Calculated properties

Within MACE-MPA-0 (machine-learned potential), half-Heusler NiLuSb (space group F-43m) (under biaxial strain of +3.6% in the (111) plane) is found to have a softest optical mode frequency at q = 0 (negative if unstable) of 139.9 cm-1.
AlB2-type chromium diboride (space group P6/mmm) was studied in PET-OMat-S (machine-learned potential), where its ΔH_f equals -0.34 eV atom⁻¹. In the lab, it shows a formation enthalpy of -129.8 kJ/mol (hexagonal).
Within DFT (r2SCAN), AgPbCr2F9 (space group C2/c) is found to have a largest on-site spin moment of 2.870 μ_B.
orthorhombic Mo2NbTi (space group Imm2) was studied in DFT (PBEsol), where its volume equals 15.9 Å³ per atom.
trigonal Zn5CdS5Se (space group P3m1) (under biaxial strain of +2% in the (11-20) plane) was studied in DFT (PBE), where its E_strained − E_unstrained equals 5.923 meV atom⁻¹ and its average in-plane stress (tensile positive) equals 2.283 GPa.
Within DFT (PBEsol), indium mononitride (-0.5% axial strain in the [0001] direction) is found to have a volume of 15.4 Å³ per atom. As measured, unstrained InN (P63mc) has a volume of 15.39 Å³/atom (diffraction).
Within PBE+U, BaFe2P2O8 (space group P-1) is found to have a ΔH_f of -2.65 eV atom⁻¹.
orthorhombic NbHf2TaSi4 (space group Pmmm) was studied in DFT (PBEsol), where its crystallographic density D_x equals 9.546 g/cm^3, its average nearest-neighbor distance equals 2.642 Å, its cell length a equals 3.678 Å, its cell length b equals 4.630 Å, its c equals 7.592 Å and its mean bond length between the Hf site and its 12 nearest neighbours equals 2.864 Å.
Within DFT (PBE), Cr5Te8 (space group P-3m1) is found to have a volume of 25.6 Å³ per atom.
Within HSE06@PBE, Al2SeS (space group P63mc) is found to have a calculated electronic band gap of 1.94 eV.
hexagonal AlTi4N3 (space group P6_3/mmc) (+1.5% axial strain in the [0001] direction) was studied in DFT (PBEsol), where its E_strained − E_unstrained equals 2.408 meV atom⁻¹ and its σ_uniaxial (tensile > 0) equals 5.089 GPa.
Within PET-OMat-S (machine-learned potential), a nanosheet of CdTeMoO6 (uniaxial strain of +1.5% in the sheet plane, transverse to the shortest primitive vector) is found to have an E_strained − E_unstrained of -0.476 meV atom⁻¹ and a 2D uniaxial stress σ (positive in tension) of 0.087 N/m.